Simulation summary

According to r²SCAN, GaAuCa (No. 44) has an average volume per atom of 21.4 Å³ per atom. Measurements on GaAuCa (Pnma) find a volume of 21.31 Å³/atom (diffraction).
At the GGA-PBEsol level, Co incorporated on the Fe sublattice in FeKAs (No. 129) (1 in 8) shows an average DOS within approximately ±0.4 eV of the Fermi level of 0.839 states/eV per atom.
According to GGA-PBEsol, Ag2AuGaF6 (C2/m) has an average volume per atom of 13.9 Å³ per atom.
At the SevenNet-0 (machine-learned potential) level, Zr4AgZn (P4/mmm) shows a heat of formation of -0.14 eV/atom.
At the TM level, a neutral La-site vacancy in MoLa3O6 (No. 148) (40-atom cell) (remark: not the ground state) shows a calculated largest gap near E_F of 0.360 eV and a calculated energy gap between occupied and unoccupied states of 0.360 eV.
According to GGA-PBEsol, a neutral Al vacancy (14-fold site) in VNi2Al3 (P4/mmm) (24-atom cell, from the pure elements) has an E_form of 2.84 eV.
At the r²SCAN level, Si incorporated on the As sublattice in AlIn2As2Sb (No. 119) (1 in 10) shows a calculated largest gap near E_F of 0.451 eV and a calculated energy gap between occupied and unoccupied states of 0.000 eV.
At the HSE level, Ge substituting for Al in γ′-Ni3Al (Pm-3m) (25% Ge) shows an average DOS within approximately ±0.4 eV of the Fermi level of 0.233 states/eV per atom, a spin polarization near E_F of 17.24 %, a total magnetization of the cell of 5.396 Bohr magnetons and a highest spin magnetic moment among all atomic sites of 0.562 Bohr magnetons.
According to r²SCAN, InBaLiCl6 (No. 149) has a calculated largest gap near E_F of 4.346 eV and a calculated energy gap between occupied and unoccupied states of 4.346 eV.
At the GGA-PBEsol level, the (1 1 0) surface plane of AlIr2Ta2Sb (No. 122) (10.7 Å film) shows a workfunction of 4.43 eV.
At the HSE12s level, the (11-20) surface of La4InGa3 (R-3m) (10.6 Å film) (remark: doubtful: it includes the strain energy of another functional's geometry) shows a γ_surf of 0.86 J/m^2.
At the SevenNet-l3i5+D3(BJ) (machine-learned potential) level, As incorporated on the O sublattice (next to 4 La) in Sn2La2O7 pyrochlore (1 in 28) shows a substitutional energy of 9.54 eV.
At the HSE level, Cd incorporated on the Fe sublattice in cubic FeBaO3 (No. 221) (1 in 7) shows an average DOS within approximately ±0.4 eV of the Fermi level of 0.075 states/eV per atom, a spin polarization near E_F of 99.82 % and a total magnetization of the cell of 22 Bohr magnetons.
According to r²SCAN, the (11-20) surface plane of NiY2As2 (No. 194) (8.1 Å film) has an average distance from each atom to its closest neighbor of 2.613 Å, a slab thickness between the outermost nuclei of 6.324 Å and a shortest interatomic distance d_min of 2.283 Å.
At the LDA level, ZnIr3Fe2 (No. 123) shows a total magnetic moment per atom of 0.56 μB per atom.
At the GGA-PBEsol level, AlTi2O (No. 194) shows an average DOS within approximately ±0.4 eV of the Fermi level of 0.552 states/eV per atom.
According to HSE06+D3, MoW2Se2S2Te2 (No. 8) has an average bond length from S to its 3 closest atoms of 2.402 Å and an average bond length from Se to its 3 closest atoms of 2.522 Å.
At the GGA-PBEsol level, Hg incorporated on the Zn sublattice (6-fold site) in Zn2Ta (No. 194) (1 in 24) shows an average DOS within approximately ±0.4 eV of the Fermi level of 0.612 states/eV per atom.
According to GGA-PBEsol, a (11-20)-cut slab of CuO2Br (about 9 Å thick (on the ordered crystal's own axes)) has a cell parameter a of 5.453 Å, a lattice parameter b of 6.117 Å, an average distance from each atom to its closest neighbor of 1.942 Å and a distance between the outermost atomic planes of 7.968 Å.
According to HSE, a (100) film of RuIn3 (about 10 Å thick, with Ga for the outermost In) has a calculated band gap E_g of 0.00 eV.
According to GGA-PBEsol, a neutral Si-site vacancy (site 2 of 3) in Ti3NbSi3Ge (No. 6) (32-atom cell, from the pure elements) has an E_form of 2.39 eV.
According to r²SCAN+D3(BJ), Fe incorporated on the Cu sublattice in CuAs2Se (No. 156) (1 in 9) has an average DOS within approximately ±0.4 eV of the Fermi level of 0.392 states/eV per atom, a spin polarization near E_F of 5.55 %, a total magnetization of the cell of 3.354 Bohr magnetons and a highest spin magnetic moment among all atomic sites of 3.268 Bohr magnetons.
At the GGA-PBEsol level, Pd at a substitutional site (12-fold site) in delta-Cr (1 in 32) shows an average DOS within approximately ±0.4 eV of the Fermi level of 0.892 states/eV per atom.
At the GGA-PBEsol level, Co2TiSc (No. 225) shows a θ_D from elastic constants of 437.8 K.
At the HSEsol level, V substituting for Mo in MoNiP (Pnma) (1 in 8) shows an average DOS within approximately ±0.4 eV of the Fermi level of 0.403 states/eV per atom, a spin polarization near E_F of 7.60 %, a total magnetization of the cell of 4.384 Bohr magnetons and a highest spin magnetic moment among all atomic sites of 1.647 Bohr magnetons.
At the r²SCAN+SOC level, the (101) surface of Zr4ZnGa (P4/mcc) (8.2 Å film) (remark: doubtful: it includes the strain energy of another functional's geometry) shows a γ_surf of 1.73 J/m^2.
At the vdW-DF3-opt2 level, the (1 1 0) surface plane of CdO (No. 87) (12.8 Å film) (remark: doubtful: it includes the strain energy of another functional's geometry) shows a γ_surf of 0.50 J/m^2. Measurements on CdO (Fm-3m) find a mean surface energy of 0.5 J/m² (rough surface enthalpy from heat of dissolution of powder, heat of solution calorimetry).
At the r²SCAN level, MnCuSrGe2 (No. 119) shows a total magnetic moment per atom of 0.78 μB per atom.
At the GGA-PBEsol level, N incorporated on the O sublattice in SrBaO2 (No. 187) (1 in 18) (remark: doubtful) shows a calculated largest gap near E_F of 1.621 eV.
According to r²SCAN, a neutral Si-site vacancy (site 2 of 5) in Ge4Si7C (No. 146) (24-atom cell) (remark: doubtful: the moment doesn't fit the electron count, so bands are partly filled on this k-mesh) has a total magnetization of the cell of 0.703 Bohr magnetons and a highest spin magnetic moment among all atomic sites of 0.222 Bohr magnetons.
According to r²SCAN, the (100) surface of Au4Ag3Sn2 (C2/m) (4.4 Å film) has a γ_surf of 0.76 J/m^2.
At the r²SCAN+rVV10 level, the (1 1 0) surface plane of Co2Mo2W (No. 107) (10.9 Å film) shows a total magnetic moment per atom of 0.48 μB per atom.